[DFT-PBE] ZnTe (space group P63/mmc): V/N = 24.0 Å^3/atom; vs measured: ZnTe (F-43m): volume = 28.08 Å³/atom (diffraction)
[DFT-r2SCAN] trigonal MoNbN₂ (space group P3m1, No. 156), at a pressure of 10 GPa: V/N = 11.6 Å^3/atom
[MACE-MPA-0 (machine-learned potential)] rhombohedral LiInHf₂O₆ (space group R3, No. 146), +1% uniaxial deformation along [0001]: V/N = 12.6 Å^3/atom
[PET-MAD-S 1.6 (machine-learned potential)] orthorhombic Ba₂SnTiSe₆ (space group Pmm2, No. 25): V/N = 29.7 Å^3/atom
[PET-MAD-S 1.6 (machine-learned potential)] trigonal CdHgZnS₃ (space group P3m1, No. 156), -2% isotropic strain within the (0001) plane: V/N = 23.0 Å^3/atom
[vdW-DF2] ZnO (space group F-43m): V/N = 13.1 Å^3/atom; vs measured: ZnO (P63mc): volume = 11.90 Å³/atom (293 K, diffraction)
[rVV10] orthorhombic WMo₃Se₄Te₄ (space group Imm2, No. 44), +1.5% isotropic strain within the (010) plane: V/N = 24.5 Å^3/atom
[DFT-PBEsol] orthorhombic Y₂Sc₅GaN₈ (space group C222, No. 21): V/N = 11.8 Å^3/atom
[DFT-PBEsol] orthorhombic In₃GaSbBi₃ (space group Pmm2, No. 25), +0.5% uniaxial deformation along [100]: V/N = 27.9 Å^3/atom
[PET-OMAD-S (machine-learned potential)] Cs3BiSbBr9 (space group P3m1): V/N = 37.4 Å^3/atom
[MACE-MPA-0 (machine-learned potential)] Sc2InGaS6 (space group P-6m2): V/N = 22.3 Å^3/atom
[DFT-PBEsol] rhombohedral AgTaP₂ (space group R3̄m, No. 166), at a pressure of 5 GPa: V/N = 15.8 Å^3/atom
[DFT-PBEsol] cubic Mg₂AuSn (space group F4̄3m, No. 216): V/N = 20.4 Å^3/atom
[DFT-r2SCAN] NbMo (space group Pm-3m): V/N = 16.7 Å^3/atom
[DFT-PBE] trigonal MgZnSe₂ (space group P3m1, No. 156): V/N = 25.3 Å^3/atom
[PET-OMat-S (machine-learned potential)] cubic MnZn (space group Pm3̄m, No. 221), -1% isotropic strain within the (110) plane: V/N = 13.4 Å^3/atom; vs measured: unstrained MnZn (Pm-3m): volume = 14.47 Å³/atom (diffraction)